Ba2Ca2Mn3O9 (P3) by DFT (r2SCAN) -> ρ_calc 5.16 g/cm^3, formation energy ΔEcp relative to the most competing phases 46 meV atom⁻¹, E_coh 5.36 eV atom⁻¹
Ra2BaUO6 (Fm-3m) by DD-r2SCANH with spin-orbit coupling -> minimum direct energy gap less the fundamental gap with the dielectric-dependent hybrid DD-r²SCANH 0.03 eV
ZnIn2Te2Se2 (C2) by DFT (r2SCAN) -> formation energy per atom -0.61 eV atom⁻¹
MnRh2TeSe3 (R-3m) by r2SCAN+rVV10 -> ρ_calc 6.90 g/cm^3, formation energy ΔEcp relative to the most competing phases 58 meV atom⁻¹, E_coh 4.24 eV atom⁻¹
BaPb2F6 (I4/mmm) by DD-r2SCANH with spin-orbit coupling -> theoretical energy band gap 6.87 eV
Ba4Mn3O10 (Cmce) by DFT (r2SCAN) -> average volume per atom 14.0 A^3/atom
Tl3Fe2Cl9 (P-3m1) by hybrid DFT (HSE06) -> Eg^HSE06 2.74 eV
MgMn2S3 (P63/mcm) by DFT (r2SCAN) -> maximum altermagnetic spin splitting 0.79 eV, average altermagnetic spin splitting 0.141 eV, energy gain of the most stable altermagnetic configuration over the lowest non-altermagnetic one 12.2 meV per magnetic atom
RbBiMgMnO6 (P312) by r2SCAN+rVV10 -> net magnetic moment μ 0.00 μB per atom
Cs2P4S11 (P1) by r2SCAN+rVV10 -> theoretical energy band gap 1.81 eV
CdRhO3 (R-3) by DFT (r2SCAN) -> net magnetic moment μ 0.19 μB per atom
cadmium germanium nitride (CdGeN2) (I-42d) by DD-RSH-CAM with spin-orbit coupling -> theoretical energy band gap 2.43 eV
CaYRh2 (P4/mmm) by DFT (r2SCAN) -> ρ_calc 7.00 g/cm^3, formation energy ΔEcp relative to the most competing phases 18 meV atom⁻¹, E_coh 4.89 eV atom⁻¹, D(EF) 0.34 per eV per atom
NaClF2 (P3121), start: r²SCAN by G0W0 from r2SCAN -> min. Eg^dir (G0W0, r2SCAN start) 7.21 eV, r2SCAN-based G0W0 direct–fundamental gap difference 0.00 eV
double perovskite Ca2CrMoO6 by r2SCAN+U -> theoretical smallest direct gap 0.96 eV
cubic perovskite CsHgF3 by DFT (PBE) -> average volume per atom 20.3 A^3/atom [expt.: volume = 19.09 Å³/atom (diffraction)]
Sc3SeI7 (P3m1) by hybrid DFT (HSE06) -> theoretical smallest direct gap 2.65 eV
Na3Ag4Te4 (P4mm) by r2SCAN+rVV10 -> net magnetic moment μ 0.00 μB per atom
Tl2ZnBr4 (P42/nnm) by DD-r2SCANH with spin-orbit coupling -> minimum direct energy gap less the fundamental gap with the dielectric-dependent hybrid DD-r²SCANH 0.11 eV
YbAl2O4Cl (P4/mmm) by DFT (r2SCAN) -> average volume per atom 13.1 A^3/atom
CaPbTeO6 (P42nm) by r2SCAN+rVV10 -> average volume per atom 13.2 A^3/atom
LaRhSn (P-62m) by DFT (r2SCAN) -> net magnetic moment μ 0.00 μB per atom
Bi4Te3S3 (R3m) by hybrid DFT (HSE06) -> theoretical smallest direct gap 0.76 eV [expt.: Bi2Te1.5S1.5 (alloy, R-3m): band gap = 0.2 eV (ARPES at 10-80 K)]
Gd4IrAu3 (Im-3m) by DFT (r2SCAN) -> ρ_calc 12.86 g/cm^3, formation energy ΔEcp relative to the most competing phases 51 meV atom⁻¹, E_coh 4.99 eV atom⁻¹, D(EF) 0.64 per eV per atom